Simulation summary

According to WC, a (110)-oriented MnCoPdNi surface (Pmm2, no. 25) (slab thickness = 8.5 Å) has a calculated band gap of 0.00 eV.
At the HSE06@PBE level, the (10-10) surface of 4H-SiC (P63mc) (8.0 Å film, hydrogen-capped) shows a calculated band gap of 3.77 eV. As measured, bulk SiC (4H polytype, P63mc) has a band gap of 3.26 eV.
At the WC level, a (110)-oriented zinc telluride surface (F-43m, no. 216) (slab thickness = 8.7 Å) shows a calculated band gap of 1.76 eV. In experiments on bulk ZnTe (zincblende, F-43m), the band gap is 2.3 eV.
According to PBE, a (0001)-oriented alpha-elemental thallium surface (slab thickness = 8.3 Å) has a calculated band gap of 0.00 eV. In experiments on bulk Tl (P63/mmc), the band gap is 0 eV (a metal, no gap).
At the r2SCAN level, a (101)-oriented NiIn2 surface (I4/mcm, no. 140) (slab thickness = 4.2 Å) shows a calculated band gap of 0.00 eV.
According to PBE, a (11-20)-oriented ordered K2Se0.5Te0.5 surface (R-3m, no. 166) (slab thickness = 11.1 Å) has a calculated band gap of 1.80 eV.
At the HSE06@PBE level, Pb2WO5 (C2/m, no. 12) shows a calculated band gap of 4.23 eV. Experiment gives it a band gap of 3.9 eV (powder, UV/Vis reflectance absorption edge).
At the revPBE level, YInSi2O7 (C2, no. 5) shows a calculated band gap of 3.89 eV.
According to GLLB-SC, a (11-20)-oriented Cd2HgS2Se surface (P3m1, no. 156) (slab thickness = 4.3 Å) has a calculated band gap of 3.05 eV.
At the PBEsol level, Sc2InGaO6 (R3, no. 146) shows a calculated band gap of 2.97 eV.
According to PBE, a (001)-oriented MnP-type platinum monogermanide surface (slab thickness = 6.2 Å) has a calculated band gap of 0.00 eV. As measured, bulk PtGe (Pnma) has a band gap of 0 eV (a metal, no gap).
According to HSE06@PBE, a sheet of ZrPCl (P3m1) (3 layers) has a calculated band gap of 1.40 eV.
According to PBE, Al4SbAs2P (P-42m) has a calculated band gap of 0.63 eV.
According to LDA (VWN)+U, a 2D sheet of scacchite (manganous chloride) (R-3m, no. 166) (2L) (remark: not the ground state) has a calculated band gap of 3.11 eV.
At the HSE06 level, a (10-10)-oriented wurtzite boron monophosphide surface (slab thickness = 8.3 Å) shows a calculated band gap of 1.44 eV. Measurements on bulk BP (adamantine, F-43m) find a band gap of 2.0 eV (300 K).
According to PBE0@PBE, a 2D sheet of PbCdTe2 (R3m, no. 160) (2L) has a calculated band gap of 1.91 eV.
At the HSE06@PBE level, BAlAs2 (P3m1, no. 156) shows a calculated band gap of 0.89 eV.
According to PBE, ordered Mg0.5Zn0.5O (P3m1, no. 156) has a calculated band gap of 1.73 eV. As measured, Mg0.5Zn0.5O (alloy) has a band gap of 4.5 eV (film).
According to HSE06, a 2D sheet of ordered In0.5Ga0.5S (P3m1, no. 156) (1-layer-thick film) has a calculated band gap of 2.99 eV.
At the HSE06@PBE level, a 2D sheet of beta-gallium monosulfide (P6_3/mmc, no. 194) (3L) shows a calculated band gap of 2.58 eV. As measured, GaS (beta-GaS, hexagonal layered, P63/mmc) has a band gap of 2.44 eV (few layers, 10.3 nm, spectroscopic imaging ellipsometry).
According to PBE, Rb2Cd8As5P (Pm, no. 6) has a calculated band gap of 0.00 eV.
According to HSE06@PBE, a 2D sheet of AsSbSe2Te (R3m, no. 160) (3L) (remark: doubtful) has a calculated band gap of 0.60 eV.
At the PBE+D3(BJ) level, W3MoSe8 (Pm) shows a calculated band gap of 0.00 eV.
At the PBE level, the (110) surface of Ti2PtAu (P4/mmm) (8.0 Å film) shows a calculated band gap of 0.00 eV.